Within PET-OMat-S (machine-learned potential), Ta9V3Nb2 (No. 1) is found to have an atomic volume of 17.3 A^3/atom.

Within PBEsol, Rb2IrClBr5 (I4mm) is found to have an atomic volume of 29.7 A^3/atom.

Within PBEsol, Ac4Cu4O4SeS3 (No. 107) is found to have an atomic volume of 17.8 A^3/atom.

Within HSE06, MoWRu4Ni4 (No. 38) is found to have an atomic volume of 12.6 A^3/atom.

Within SevenNet-l3i5 (machine-learned potential), MnIr5 (Cmmm) is found to have an atomic volume of 14.1 A^3/atom.

HfTi5In6 (No. 71) was studied in r2SCAN+SOC, where its atomic volume equals 19.3 A^3/atom.

Pd4AsN7 (No. 146) was studied in PBEsol, where its atomic volume equals 11.4 A^3/atom.

Within r2SCAN, LiSrMgSiN3 (No. 12) is found to have an atomic volume of 12.3 A^3/atom.

Within r2SCAN, SrCuGe3 (No. 42) is found to have an atomic volume of 20.0 A^3/atom.

Ca3N2 (No. 164) was studied in r2SCAN+rVV10, where its atomic volume equals 16.9 A^3/atom.

Within Stillinger-Weber (force field), Cd5S3Te2 (Imm2) is found to have an atomic volume of 28.2 A^3/atom.

MgCd3Zn2Te6 (No. 8) was studied in PET-OMat-S (machine-learned potential), where its atomic volume equals 33.7 A^3/atom.

Within r2SCAN, YZr3 (P63/mmc) is found to have an atomic volume of 25.4 A^3/atom.

In4Bi3SbS8 (R-3m) was studied in r2SCAN, where its atomic volume equals 25.6 A^3/atom.

Within r2SCAN+D4, CuIn3 (No. 11) is found to have an atomic volume of 21.3 A^3/atom.

Zn2Cd3HgS4Se2 (No. 1) was studied in HSE06, where its atomic volume equals 24.7 A^3/atom.

Within MACE-MPA-0 (machine-learned potential), MgY2Te4 (No. 12) is found to have an atomic volume of 32.8 A^3/atom.

U2Co3Ge (P63/mmc) was studied in PBEsol, where its atomic volume equals 14.0 A^3/atom.

Within r2SCAN, Cu6Pd2Sn3 (C2/m) is found to have an atomic volume of 14.8 A^3/atom.

Within r2SCAN+SOC, RuB (No. 71) is found to have an atomic volume of 10.3 A^3/atom.

RbCaCl3 (No. 127) was studied in PBEsol, where its atomic volume equals 29.3 A^3/atom.

Ta4Re2MoIr (No. 47) was studied in r2SCAN, where its atomic volume equals 16.3 A^3/atom.

Within r2SCAN+D3(BJ), NiTe (No. 160) is found to have an atomic volume of 20.7 A^3/atom. Experimentally, NiTe (P63/mmc) has a volume of 18.15 Å³/atom (diffraction).

Zr5O8 (No. 166) was studied in MACE-MPA-0 (machine-learned potential), where its atomic volume equals 14.0 A^3/atom.